{"formula": "hexagonal Bi2CuNi3", "sg": "P-6m2", "xc": "LDA", "E_form [eV/atom]": 0.38}
{"formula": "Li3SeS2", "sg": "P4/mmm", "xc": "PET-OMat-S (machine-learned potential)", "volume per atom [Å³ per atom]": 16.1}
{"formula": "cubic ScIn3N4", "sg": "P-43m", "xc": "PBE", "remark": "without LO-TO splitting", "top zone-centre optical mode [cm⁻¹]": 592}
{"formula": "trigonal GaInSb2", "sg": "P3m1", "xc": "SCAN", "remark": "doubtful: it includes the strain energy of another functional's geometry", "E_form [eV/atom]": -0.13}
{"formula": "hexagonal manganese telluride", "sg": "P63/mmc", "xc": "LDA", "mean carrier speed at the Fermi energy [10⁵ m/s]": 3.330, "largest on-site spin moment [μ_B]": 4.182, "observed": "ordered moment 5 μB (NiAs type, for Mn)"}
{"formula": "TaMo3N4", "sg": "P-3m1", "xc": "r2SCAN", "remark": "doubtful: it includes the strain energy of another functional's geometry", "E_form [eV/atom]": -0.62}
{"formula": "trigonal Ca3SiS", "sg": "P3m1", "case": "at 2 GPa", "xc": "PBEsol", "lattice parameter a [Å]": 4.528, "cell parameter along the c axis [Å]": 7.159, "volumetric mass density [g/cm3]": 2.357, "mean NN distance [Å]": 2.853, "average distance from the Ca site to its first coordination shell [Å]": 3.134}
{"formula": "rhombohedral In3AlO6", "sg": "R3", "xc": "PBE", "electron effective mass [mₑ]": 0.20}
{"formula": "cubic bismuth monotelluride", "sg": "Fm-3m", "case": "+0.5% biaxial strain in the (110) plane", "xc": "GFN1-xTB (tight binding)", "remark": "without LO-TO splitting", "top zone-centre optical mode [cm⁻¹]": 159, "observed": "BiTe (P-3m1): highest zone-centre phonon 128 cm⁻¹ (film, Raman at room temperature)"}
{"formula": "trigonal Al2GaSb3", "sg": "P3m1", "case": "-1.2% uniaxial strain along [0001]", "xc": "PBE", "volume per atom [Å³ per atom]": 29.9}
{"formula": "rhombohedral Al2AgNi", "sg": "R-3m", "xc": "MACE-MPA-0 (machine-learned potential)", "E_form [eV/atom]": -0.21}
{"formula": "ilmenite sodium bismuthate", "xc": "PET-OMat-S (machine-learned potential)", "volume per atom [Å³ per atom]": 15.2, "observed": "volume 14.31 Å³/atom (diffraction)"}